compound & space group & system & method & remark & result & lab value \\
\hline
TaLi$_{2}$O$_{2}$ & C2/m, #12 & - & GGA-PBEsol & - & atomic volume 9 Å3/atom & - \\
KY3S3TeSe & P-6 & - & GGA-PBE & doubtful: it includes the strain energy of another functional's geometry & ΔE$_{f}$ -1.4 eV atom⁻¹ & - \\
Mg$_{2}$GeSiO$_{6}$ & R3, #146 & R3 order with 12% unlike pairs & HSE06@PBE & - & calculated energy gap 4.0 eV & - \\
SnZn$_{4}$GeSi$_{2}$N$_{8}$ & P1, #1 & - & PET-OMat-S (machine-learned potential) & - & ΔE$_{f}$ -0.5 eV atom⁻¹ & - \\
MgAl2HfO6 & I-42m & - & MACE-MPA-0 (machine-learned potential) & without LO-TO splitting & maximum zone-center phonon frequency (no LO-TO splitting) 888 cm-1 & - \\
Al$_{6}$Ni$_{3}$Rh$_{2}$Pt & Pmm2, #25 & - & r²SCAN & doubtful: it includes the strain energy of another functional's geometry & ΔE$_{f}$ -0.8 eV atom⁻¹ & - \\
NbTaP$_{2}$ & P-6, #174 & - & GGA-PBEsol & - & atomic volume 18 Å3/atom & - \\
SnTaC$_{2}$ & P6$_{3}$mc, #186 & at 5 GPa & GGA-PBE & - & atomic volume 15 Å3/atom & - \\
ScAsSe$_{2}$Te & R3m, #160 & - & PBE+D3(BJ) & without LO-TO splitting & maximum zone-center phonon frequency (no LO-TO splitting) 266 cm-1 & - \\
Pb$_{2}$SeTe & P2/m, #10 & P4/mmm order & r²SCAN & - & density 7.961 g/cm³; mean NN distance 3.186 Å & - \\
ZrAl$_{2}$SrO$_{6}$ & R32, #155 & - & GGA-PBE & doubtful & hole effective mass m$_{h}$* harmonically averaged over directions 1.976 m_e & - \\
Al$_{3}$Sc$_{2}$BN$_{6}$ & P3m1, #156 & - & WC & - & hole effective mass m$_{h}$* harmonically averaged over directions 1.351 m_e & - \\
Pb$_{2}$Cs$_{2}$Cl$_{3}$Br$_{3}$ & P-4m2, #115 & - & optB88-vdW & - & calculated energy gap 1.7 eV & CsPbBr1.5Cl1.5 (alloy, Pnma): band gap 2.72 eV \\
PdPtGeSi & P2$_{1}$/m, #11 & - & GGA-PBE & - & atomic volume 16 Å3/atom & - \\
O3-NaCoO2 & R-3m & - & GW (G0W0 from PBEsol) & - & calculated energy gap 1.7 eV & - \\
rubidium aluminate & Fd-3m, #227 & - & PET-MAD-S 1.6 (machine-learned potential) & - & atomic volume 16 Å3/atom & volume 15.47 Å³/atom (diffraction) \\
InPS$_{4}$ & I-4, #82 & -1.5% uniaxial strain along [001] & AM05 & - & calculated direct gap E$_{g}$,dir 2.400 eV & unstrained InPS4 (I-4): band gap 3.44 eV \\
Cu$_{3}$YBa$_{2}$O$_{8}$ & P4/mmm, #123 & +2% biaxial strain in the (001) plane & r²SCAN & - & out-of-plane strain ε$_{⊥}$ for the (001) orientation -1.342 % & - \\
Ba2TaSnO6 & P4/mmm & - & GGA-PBEsol & - & density 7.671 g/cm³; mean NN distance 2.209 Å; a-axis lattice constant 4.149 Å; c-axis length 8.430 Å; average nearest-neighbor distance at the 6-coordinate Ta site 2.035 Å & - \\
Ti2PtAl5 & P2 & - & PET-OMat-S (machine-learned potential) & - & bulk modulus B 120 GPa & - \\
CrVO4-type PVO$_{4}$ & Cmcm, #63 & -2.4% uniaxial strain along [100] & PBEsol0 & not the ground state & magnetic moment 0.3 Bohr magnetons per atom & - \\
Ga4PSb3 & Pmm2 & - & GGA-PBEsol & - & ΔE$_{f}$ -0.2 eV atom⁻¹ & - \\
Al$_{5}$GaAs$_{6}$ & Cm, #8 & - & GGA-PBE & - & atomic volume 24 Å3/atom & - \\
InB$_{3}$N$_{4}$ & C2/m, #12 & - & r2SCAN+D3(BJ) & - & DOS within ~0.4 eV of E$_{F}$ 0.087 states/eV per atom & - \\